Measurements on InPO4 (Cmcm) find a density of 4.9 g/cm³. When InPO₄ (No. 152) is calculated with DFT (PBEsol), the crystal density is 4.135 g/cm^3, the average nearest-neighbour interatomic distance is 1.629 Å, the lattice parameter a is 4.981 Å, the cell parameter along the c axis is 11.77 Å and the average distance from the P site to its 4 nearest neighbors is 1.548 Å.
When V4CN3 (Pm-3m) (-2.4% uniaxial strain along [001]) is calculated with DFT (r2SCAN), the crystal density is 6.238 g/cm^3, the average nearest-neighbour interatomic distance is 2.008 Å, the shortest V–X distance (X in the first shell) is 2.008 Å, the longest V bond length in the first coordination shell is 2.067 Å and the average strain perpendicular to the loading direction is 0.442 %.
When unstrained CsCl (halite type, Fm-3m) is measured, the density is 3.23 g/cm³ (high-temperature phase). When rock-salt CsCl (No. 225) (uniaxial [110] strain of -2%) is calculated with DFT (PBEsol), the crystal density is 3.440 g/cm^3, the average nearest-neighbour interatomic distance is 3.434 Å, the shortest Cs–X distance (X in the first shell) is 3.434 Å, the longest Cs bond length in the first coordination shell is 3.448 Å and the average strain perpendicular to the loading direction is 0.722 %.
When HfPbO4 (Cmmm) is calculated with DFT (PBE), the crystal density is 9.096 g/cm^3, the average nearest-neighbour interatomic distance is 2.113 Å, the lattice parameter a is 7.036 Å, the unit-cell edge length b is 7.059 Å, the cell parameter along the c axis is 3.306 Å and the average distance from the Pb site to its 6 nearest neighbors is 2.199 Å.
In the lab, Al2O3 (phase not stated) shows a density of 4 g/cm³ (fiber). When Al₂O₃ (No. 160) is calculated with DFT (PBEsol), the crystal density is 3.708 g/cm^3, the average nearest-neighbour interatomic distance is 1.870 Å, the lattice parameter a is 3.020 Å, the cell parameter along the c axis is 17.34 Å and the smallest separation between any aluminum atom and another atom is 1.744 Å.
We ran DFT (PBE) on TaPdGe (No. 189) and found that its crystal density is 12.37 g/cm^3, its average nearest-neighbour interatomic distance is 2.571 Å, its lattice parameter a is 6.581 Å, its cell parameter along the c axis is 3.864 Å and its average distance from the Ta site to its 11 nearest neighbors is 2.897 Å.
We ran DFT (PBE) on ordered Hf₀.₅Zr₀.₅Se₂ (No. 7) and found that its crystal density is 6.947 g/cm^3, its average nearest-neighbour interatomic distance is 2.656 Å, its lattice parameter a is 6.421 Å, its unit-cell edge length b is 6.723 Å, its cell parameter along the c axis is 6.485 Å and its conventional unit-cell parameter β is 90.51 degrees.
When YAu₃ (No. 221) is calculated with DFT (PBEsol), the crystal density is 14.45 g/cm^3, the average nearest-neighbour interatomic distance is 3.023 Å, the lattice parameter a is 4.275 Å and the average distance from the Au site to its 12 nearest neighbors is 3.023 Å.
When InAlSb2 (P3m1) is calculated with DFT (PBEsol), the crystal density is 5.034 g/cm^3, the average nearest-neighbour interatomic distance is 2.714 Å, the lattice parameter a is 4.466 Å, the cell parameter along the c axis is 22.07 Å and the average distance from the Sb site to its 4 nearest neighbors is 2.744 Å.
We ran DFT (PBEsol) on SnPb₂O₆ (No. 12) and found that its crystal density is 9.039 g/cm^3, its average nearest-neighbour interatomic distance is 2.099 Å, its lattice parameter a is 12.48 Å, its unit-cell edge length b is 3.435 Å, its cell parameter along the c axis is 5.620 Å and its conventional unit-cell parameter β is 106.5 degrees.
When Cd₂Ge₂P₃Cl₃ (No. 12) is calculated with PBE+D3(BJ), the crystal density is 4.530 g/cm^3, the average nearest-neighbour interatomic distance is 2.514 Å, the lattice parameter a is 17.48 Å, the unit-cell edge length b is 3.641 Å, the cell parameter along the c axis is 6.710 Å and the conventional unit-cell parameter β is 102.1 degrees.
When C3Si5 (Amm2) is calculated with DFT (PBEsol), the crystal density is 2.996 g/cm^3, the average nearest-neighbour interatomic distance is 1.827 Å, the lattice parameter a is 2.828 Å, the unit-cell edge length b is 7.002 Å, the cell parameter along the c axis is 9.878 Å and the average distance from the C site to its 4 nearest neighbors is 1.833 Å.
We ran rev-vdW-DF2 on Cr2PBr2I (Pmm2) (spins alternating (010) planes) and found that its crystal density is 4.907 g/cm^3 and its average nearest-neighbour interatomic distance is 2.492 Å.
When ordered Cd₀.₄Zn₀.₆S₀.₆Se₀.₄ (No. 160) is calculated with DFT (PBEsol), the crystal density is 4.955 g/cm^3, the average nearest-neighbour interatomic distance is 2.399 Å, the lattice parameter a is 3.978 Å, the cell parameter along the c axis is 49.52 Å and the average distance from the Cd site to its 4 nearest neighbors is 2.553 Å.
When ordered Hf₀.₂₅Zr₀.₅Ti₀.₂₅Se₂ (No. 115) is calculated with DFT (PBE), the crystal density is 6.118 g/cm^3, the average nearest-neighbour interatomic distance is 2.665 Å, the lattice parameter a is 4.599 Å, the cell parameter along the c axis is 13.35 Å and the average distance from the Se site to its 2 nearest neighbors is 2.665 Å.
When TiBrCl (No. 70) is calculated with DFT (PBE), the crystal density is 3.988 g/cm^3, the average nearest-neighbour interatomic distance is 2.728 Å, the lattice parameter a is 8.982 Å, the unit-cell edge length b is 9.351 Å and the cell parameter along the c axis is 12.95 Å.
When ScGaAl6N8 (C2/m) is calculated with DFT (PBEsol), the crystal density is 4.553 g/cm^3, the average nearest-neighbour interatomic distance is 2.012 Å, the lattice parameter a is 9.215 Å, the unit-cell edge length b is 4.177 Å, the cell parameter along the c axis is 8.230 Å and the conventional unit-cell parameter β is 116.5 degrees.
We ran DFT (PBEsol) on ordered PtGa₁.₇₅Al₀.₂₅ (No. 38) and found that its crystal density is 10.35 g/cm^3, its average nearest-neighbour interatomic distance is 2.557 Å, its lattice parameter a is 4.219 Å, its unit-cell edge length b is 8.320 Å, its cell parameter along the c axis is 11.85 Å and its average distance from the Pt site to its 8 nearest neighbors is 2.565 Å.
When HfSn₃O₈ (No. 47) is calculated with DFT (PBEsol), the crystal density is 8.405 g/cm^3, the average nearest-neighbour interatomic distance is 2.184 Å, the lattice parameter a is 3.547 Å, the unit-cell edge length b is 5.078 Å, the cell parameter along the c axis is 7.269 Å and the average distance from the Sn site to its 8 nearest neighbors is 2.201 Å.
When RbLaHf₂O₆ (No. 123) is calculated with DFT (PBE), the crystal density is 7.932 g/cm^3, the average nearest-neighbour interatomic distance is 2.229 Å, the lattice parameter a is 4.132 Å, the cell parameter along the c axis is 8.307 Å and the average distance from the Hf site to its 6 nearest neighbors is 2.082 Å.
Experimentally, ZrSe2 (P-3m1) has a density of 5.47 g/cm³ and a = 3.771, c = 6.128 Å (1T trigonal, powder X-ray diffraction refinement). When ZrSe₂ (No. 164) is calculated with PBE+D3(BJ), the crystal density is 5.676 g/cm^3, the average nearest-neighbour interatomic distance is 2.684 Å, the lattice parameter a is 3.736 Å, the cell parameter along the c axis is 6.032 Å and the average distance from the Se site to its 3 nearest neighbors is 2.684 Å.
When ordered Ba₀.₅Ca₀.₅SnO₃ (No. 38) is calculated with DFT (r2SCAN), the crystal density is 6.238 g/cm^3, the average nearest-neighbour interatomic distance is 2.149 Å, the lattice parameter a is 8.138 Å, the unit-cell edge length b is 5.756 Å, the cell parameter along the c axis is 5.806 Å and the average distance from the Sn site to its 6 nearest neighbors is 2.043 Å.
Experimentally, CdSe (P63mc) has a density of 5.74 g/cm³ (300 K) and a = 4.3 Å (hexagonal, point group 6mm, single crystal). When wurtzite CdSe (P63mc) is calculated with DFT (r2SCAN), the crystal density is 5.492 g/cm^3, the average nearest-neighbour interatomic distance is 2.657 Å, the lattice parameter a is 4.344 Å, the cell parameter along the c axis is 7.084 Å and the average distance from the Se site to its 4 nearest neighbors is 2.659 Å.
When Fe₅Co₂MnNi₂ (No. 123) is calculated with DFT (PBEsol), the crystal density is 8.641 g/cm^3, the average nearest-neighbour interatomic distance is 2.416 Å, the lattice parameter a is 2.850 Å, the cell parameter along the c axis is 13.48 Å and the average distance from the Mn site to its 14 nearest neighbors is 2.590 Å.